trigonal HfWCN [P3m1, #156] by PET-OMAD-S (machine-learned potential) → cell volume per atom 11 Å3/atom
tetragonal TiTaSi2 [P4/mmm, #123] by MACE-MPA-0 (machine-learned potential) → cell volume per atom 16 Å3/atom
rock-salt HfN [Fm-3m, #225], at 1.5 GPa by SevenNet-0 (machine-learned potential) → cell volume per atom 12 Å3/atom [experimental value: HfN (Fm-3m) at ambient pressure: volume = 11.53 Å³/atom (diffraction)]
trigonal SiGe [P-3m1, #164], +2.4% uniaxial strain along [0001] by r2SCAN → cell volume per atom 22 Å3/atom
cubic BAs, +1% biaxial strain in the (001) plane by PBE → cell volume per atom 14 Å3/atom [experimental value: unstrained BAs (F-43m): volume = 13.63 Å³/atom (diffraction)]
B1 RbF by PBE → cell volume per atom 24 Å3/atom [experimental value: volume = 22.43 Å³/atom (diffraction)]
body-centered cubic Na by PBEsol → cell volume per atom 36 Å3/atom [experimental value: volume = 39.49 Å³/atom (293 K, diffraction)]
rhombohedral MgHgSe2 [R3m, #160] by LDA → cell volume per atom 27 Å3/atom